Simulation summary

Ba2Rh (P-3m1) by HISS+SOC (remark: without LO-TO splitting) → maximum zone-center phonon frequency (no LO-TO splitting) 105 1/cm
Ru5Ni (P4/mmm) by r2SCAN (remark: without LO-TO splitting) → maximum zone-center phonon frequency (no LO-TO splitting) 247 1/cm
CaGeF6 (R-3) by HSEsol+SOC (remark: without LO-TO splitting) → maximum zone-center phonon frequency (no LO-TO splitting) 678 1/cm
ordered TaGe0.25Sn0.75 (Cm) by r2SCAN (remark: without LO-TO splitting) → maximum zone-center phonon frequency (no LO-TO splitting) 204 1/cm
ZnV2O6 (Amm2), at 4 GPa by PBEsol (remark: without LO-TO splitting) → maximum zone-center phonon frequency (no LO-TO splitting) 1061 1/cm [lab value: ZnV2O6 (C2/m) at ambient pressure: highest zone-centre phonon 914 cm⁻¹ (powder, Raman)]
Nb2Fe (P-3m1), on the lattice of Nb2Ru by r2SCAN (remark: without LO-TO splitting) → maximum zone-center phonon frequency (no LO-TO splitting) 225 1/cm
La2InSn (P4/mmm) by r2SCAN (remark: without LO-TO splitting) → maximum zone-center phonon frequency (no LO-TO splitting) 127 1/cm
V2SiMoC4 (P3m1), -0.5% biaxial strain in the (0001) plane by r2SCAN (remark: without LO-TO splitting) → maximum zone-center phonon frequency (no LO-TO splitting) 750 1/cm
Ca3Sn2PbSe6 (C2/m) by r2SCAN (remark: without LO-TO splitting) → maximum zone-center phonon frequency (no LO-TO splitting) 177 1/cm
LaLu3O6 (R3), on the lattice of LaY3O6 by PBEsol (remark: without LO-TO splitting) → maximum zone-center phonon frequency (no LO-TO splitting) 564 1/cm
η-AuSn4 (Ccce), +3% uniaxial strain along [100] by MACE-MPA-0 (machine-learned potential) (remark: without LO-TO splitting) → maximum zone-center phonon frequency (no LO-TO splitting) 122 1/cm
CaMgBiI (R-3m) by rVV10 (remark: without LO-TO splitting) → maximum zone-center phonon frequency (no LO-TO splitting) 235 1/cm
YIn2GaN4 (Pmm2) by PBEsol (remark: without LO-TO splitting) → maximum zone-center phonon frequency (no LO-TO splitting) 631 1/cm
PbMg4Te3Se2 (C2/m) by PBEsol (remark: without LO-TO splitting) → maximum zone-center phonon frequency (no LO-TO splitting) 244 1/cm
double perovskite Ba2ScNbO6 (Fm-3m) by PBEsol (remark: without LO-TO splitting) → maximum zone-center phonon frequency (no LO-TO splitting) 792 1/cm
Li2SrPbBi2 (P-3m1) by SevenNet-l3i5 (machine-learned potential) (remark: without LO-TO splitting) → maximum zone-center phonon frequency (no LO-TO splitting) 235 1/cm
wolframite-type ScTaO4 (P2/c), +2% uniaxial strain along [100], other dimensions held by r2SCAN (remark: without LO-TO splitting) → maximum zone-center phonon frequency (no LO-TO splitting) 811 1/cm
ordered BeZn1.5Cd0.5SeTe2 (C2), -2% uniaxial strain along [100] by r2SCAN (remark: without LO-TO splitting) → maximum zone-center phonon frequency (no LO-TO splitting) 462 1/cm
SnO (Pmn2_1), +1.5% shear strain between [100] and [010] by rVV10 (remark: without LO-TO splitting) → maximum zone-center phonon frequency (no LO-TO splitting) 460 1/cm
AlBiSe (P2_1/m), -1.2% uniaxial strain along [010] by LDA (remark: without LO-TO splitting) → maximum zone-center phonon frequency (no LO-TO splitting) 391 1/cm
MgLuNO (P4/mmm) by r2SCAN (remark: without LO-TO splitting) → maximum zone-center phonon frequency (no LO-TO splitting) 545 1/cm
ordered Sn0.875Ge0.125 (Cm), at 4 GPa by r2SCAN (remark: without LO-TO splitting) → maximum zone-center phonon frequency (no LO-TO splitting) 232 1/cm
1T-PdSe2, +1.5% shear strain between [0001] and [1-100] by PBEsol (remark: without LO-TO splitting) → maximum zone-center phonon frequency (no LO-TO splitting) 226 1/cm [lab value: unstrained PdSe2 (orthorhombic puckered pentagonal layered, Pbca): highest zone-centre phonon 271.5 cm⁻¹ (300 K, Raman)]
ordered Ga0.25Al0.75P0.75As0.25 (P3m1) by PBEsol (remark: without LO-TO splitting) → maximum zone-center phonon frequency (no LO-TO splitting) 450 1/cm
Y2AgAuTe (P-6m2), at 6 GPa by HISS (remark: without LO-TO splitting) → maximum zone-center phonon frequency (no LO-TO splitting) 212 1/cm
GdVO4 (P4/nbm) by r2SCAN (remark: without LO-TO splitting) → maximum zone-center phonon frequency (no LO-TO splitting) 818 1/cm [lab value: GdVO4 (I41/a): highest zone-centre phonon 830 cm⁻¹ (Raman)]
Ir3Li (P4/mmm) by PBEsol (remark: without LO-TO splitting) → maximum zone-center phonon frequency (no LO-TO splitting) 483 1/cm
Rb2Li4PSb (Pmm2), on the lattice of Cs2Li4PSb by HSE06 (remark: without LO-TO splitting) → maximum zone-center phonon frequency (no LO-TO splitting) 439 1/cm
γ-TiCu (P4/nmm), +2.4% biaxial strain in the (100) plane, other dimensions held by PET-OMAD-S (machine-learned potential) (remark: without LO-TO splitting) → maximum zone-center phonon frequency (no LO-TO splitting) 285 1/cm
KInSe2 (P-3m1) by r2SCAN (remark: without LO-TO splitting) → maximum zone-center phonon frequency (no LO-TO splitting) 197 1/cm
InAl3AsBi3 (Amm2), on the lattice of InAl3AsSb3 by rev-vdW-DF2 (remark: without LO-TO splitting) → maximum zone-center phonon frequency (no LO-TO splitting) 336 1/cm
LiHfRhSn (F-43m) by PBEsol (remark: without LO-TO splitting) → maximum zone-center phonon frequency (no LO-TO splitting) 397 1/cm